Simulation summary

With DFT (PBEsol), we obtain for Al2InO6Sc [R3] a conduction-band effective mass of 0.41 m₀.
Calculations on Sr2ZrTiO6 [Amm2] (at 4 GPa) with PET-OMat-S (machine-learned potential) yield a volume of 13.3 Å3/atom.
Calculations on Ruddlesden–Popper O7Sr3V2 with DFT (r2SCAN) yield a calculated band gap of 0.00 eV.
With GW (G0W0@PBE), we obtain for WSSe [P-3m1] a calculated minimum direct energy gap of 2.178 eV. Experimentally, WSSe (alloy, P63/mmc) has an optical gap of 1.77 eV (1 layer, micro-photoluminescence peak).
With DFT (PBEsol), we obtain for Ga2Al2Sb3P [P3m1] (-1.5% biaxial strain in the (0001) plane) an E_strain of 5.047 meV atom⁻¹ and an average of the two in-plane principal stresses (tension taken as positive) of -2.036 GPa.
Calculations on a 2D sheet of GaIn3SSe3 (-1.2% equibiaxial in-plane strain) with DFT (LDA) yield a m_h* (harmonic average over directions) of 0.278 m₀, an E_strain of 2.577 meV atom⁻¹ and an average in-plane stress (tensile positive) of -1.038 N/m.
Calculations on InNaO8W2 [P2] with DFT (r2SCAN) yield a volume of 12.1 Å3/atom. In the lab, InNaO8W2 (P2/c) shows a volume of 12.27 Å³/atom (diffraction).
With rSCAN, we obtain for PtRu3 [Pm-3m] a density of states N(E) averaged over approximately E_F ± 0.2 eV of 0.981 states/eV per atom and an average v_F of 6.236 10⁵ m/s.
Calculations on GeOP2Si [P21] (under biaxial strain of +1% in the (010) plane) with DFT (PBEsol) yield a calculated minimum direct energy gap of 1.283 eV.
Calculations on a 2D sheet of Se3TeW2 (+3.2% equibiaxial in-plane strain) with hybrid DFT (HSE06) (remark: doubtful) yield an IP of 5.30 eV.
Calculations on Ba2O9SrTi3 [Pm] (under biaxial strain of -1.2% in the (001) plane) with B3LYP yield a calculated minimum direct energy gap of 4.136 eV.
With DFT (PBE), we obtain for rock-salt BrTl (+1.2% [001] uniaxial strain) a softest optical mode frequency at q = 0 (negative if unstable) of 38.38 cm⁻¹ and an average high-frequency dielectric constant of 4.554. In the lab, unstrained BrTl (Pm-3m) shows an electronic permittivity of 5.4 (from n squared).
With DFT (PBE), we obtain for NbO4Sc [Cmmm] (+0.75% [100] uniaxial strain) (remark: without LO-TO splitting) a highest phonon wavenumber at q = 0 (without LO–TO splitting) of 763 cm⁻¹.
With DFT (r2SCAN), we obtain for CuO4V [Imma] (+1% [001] uniaxial strain) a lattice parameter along the a axis of 5.609 angstrom, a b of 6.130 angstrom, a lattice parameter c of 7.611 angstrom, a density of 4.530 g/cm^3, a ⟨d_NN⟩ of 1.756 angstrom and a minimum distance from V to its nearest neighbors of 1.673 angstrom.
With DFT (PBEsol), we obtain for In2N7Sc5 [C2/m] (under biaxial strain of -0.75% in the (001) plane) an E_strain of 1.950 meV atom⁻¹ and an average of the two in-plane principal stresses (tension taken as positive) of -3.395 GPa.
Calculations on Mo2W [Fmmm] ([100]–[001] shear strain: +2.4%) with revPBE yield a calculated band gap of 0.00 eV.
With DFT (PBEsol), we obtain for cubic perovskite BaMoO3 [Pm-3m] a volume of 13.0 Å3/atom.
Calculations on trigonal Te (under biaxial strain of -2% in the (0001) plane) with PBEsol+D3(BJ) yield a softest optical mode frequency at q = 0 (negative if unstable) of 78.28 cm⁻¹.
Calculations on beta-tridymite SiO2 [P63/mmc] (+0.8% uniaxial strain along [0001]) with Vashishta (force field) yield a volume of 17.3 Å3/atom. Experiment gives unstrained SiO2 (P63/mmc) a volume of 15.23 Å³/atom (diffraction).
With PET-OMAD-S (machine-learned potential), we obtain for CHfN5Ti5 [P3m1] a volume of 9.8 Å3/atom.
With MEAM (force field), we obtain for CoFe15 [Pm-3m] (-1% [001] uniaxial strain) a volume of 11.7 Å3/atom.
Calculations on SnGeSe2 [Cmc21] with SCAN yield a calculated band gap of 0.33 eV.
Calculations on Bi2CdGe [I-42d] with DFT (r2SCAN) yield a density of 7.186 g/cm^3, a ⟨d_NN⟩ of 2.796 angstrom, a lattice parameter along the a axis of 6.623 angstrom, a lattice parameter c of 12.71 angstrom and a mean Bi-site bond distance (CN = 4) of 2.831 angstrom.
With DFT (PBE), we obtain for C15 NaPt2 [Fd-3m] (at 2.5 GPa) a softest optical mode frequency at q = 0 (negative if unstable) of 68.94 cm⁻¹.
Calculations on O6PbSnSr2 [P4/mmm] with DFT (r2SCAN) (remark: doubtful: the gap is so narrow that the bands may be crossed or inverted) yield a calculated band gap of 0.13 eV.
Calculations on WMo [Cmmm] with PET-MAD-S 1.6 (machine-learned potential) yield a Θ_D (elastic) of 364.0 K.
With DFT (PBEsol), we obtain for Ge2Ru3SiTa3 [P-6] a density of 12.60 g/cm^3, a ⟨d_NN⟩ of 2.508 angstrom, a lattice parameter along the a axis of 6.377 angstrom, a lattice parameter c of 3.816 angstrom and a mean Ru-site bond distance (CN = 12) of 2.760 angstrom.
Calculations on SSeSn [Cm] (under biaxial strain of -1.2% in the (100) plane) with PET-OMAD-S+D3(BJ) (machine-learned potential) yield an E_strain of 1.687 meV atom⁻¹ and an average of the two in-plane principal stresses (tension taken as positive) of -1.044 GPa.
Calculations on TaNbSe5 [Amm2] (at 0.5 GPa) with DFT (PBEsol) yield a lattice parameter along the a axis of 4.948 angstrom, a b of 5.096 angstrom, a lattice parameter c of 15.20 angstrom, a density of 5.795 g/cm^3, a ⟨d_NN⟩ of 2.486 angstrom and a minimum distance from Se to its nearest neighbors of 2.451 angstrom.
Calculations on BiKO6TiZr [Cm] with MACE-MPA-0 (machine-learned potential) (remark: without LO-TO splitting) yield a highest phonon wavenumber at q = 0 (without LO–TO splitting) of 814 cm⁻¹.
With PBE+D3(BJ), we obtain for SnMoS4 [P-6m2] a heat of formation of -0.52 eV per atom.
With DFT (r2SCAN), we obtain for Cs2Te3 [Cmc21] a Voigt–Reuss–Hill shear modulus of 6.58 GPa, an isotropic Young's modulus in the Voigt–Reuss–Hill (VRH) scheme of 16.47 GPa, a ν_VRH of 0.253, a speed of sound (longitudinal, polycrystalline) of 2.076 km/s and a polycrystalline transverse sound velocity of 1.194 km/s.